Calculated properties

| Compound | Symmetry | Case | Method | Result | expt. |
|---|---|---|---|---|---|
| orthorhombic YAgSe2 | No. 19 | - | HSE06 hybrid DFT | theoretical energy gap 2.09 eV | - |
| orthorhombic InAsSe | No. 62 | - | an optimally tuned hybrid (PBE-based, with a spin-orbit correction) | theoretical Eg^dir − Eg (optimally tuned hybrid) 0.02 eV | - |
| Sr3Ni2Ga9 | Immm | (031) surface, no spin | r2SCAN+rVV10 | work function φ 3.33 eV | - |
| orthorhombic SrIr2Ga3 | No. 63 | - | r2SCAN meta-GGA | elongation of the equilibrium crystal habit 1.3; equilibrium crystal shape (ECS) flatness 1.03; percentage area of the main crystallographic form in the equilibrium habit 31.1 %; Wulff-averaged surface energy 1.19 J/m^2; formation energy of a 5-nanometer particle -0.465 eV per atom; Wulff shape sphericity Ψ 0.94 | - |
| chalcopyrite LiInTe2(110) slab | - | - | r2SCAN meta-GGA | Ead (intact H2, r2SCAN) -0.09 eV | - |
| tetragonal Cu8Be15Ga8SnTe32 | No. 81 | - | HSEsol | magnetic moment 0.00 μ_B/atom | - |
| monoclinic ErCu2ScTe4 | No. 10 | - | r2SCAN+rVV10 | ρ 6.67 g/cc; formation energy with respect to competing phases 29 meV per atom | - |
| monoclinic Li2MgSiO4 | No. 7 | - | r2SCAN+rVV10 | ρ 2.67 g/cc; formation energy with respect to competing phases -18 meV per atom; cohesive energy of the solid 5.50 eV per atom | - |
| Cu12As4S13 tennantite | - | - | r2SCAN+rVV10 | formation enthalpy -0.29 eV per atom | formation enthalpy -674 kJ/mol (at 298 K, by electromotive force measurements) |
| Rb7NbAs4 | Pmn21 | - | r2SCAN+rVV10 | formation enthalpy -0.60 eV per atom | - |
| tetragonal BaGd2Mn2O7 | No. 136 | - | r2SCAN meta-GGA | compression modulus 156 GPa | - |
| triclinic Sr15Ni16VO48 | No. 1 | - | r2SCAN+U | average volume per atom 12.1 Å³/atom | - |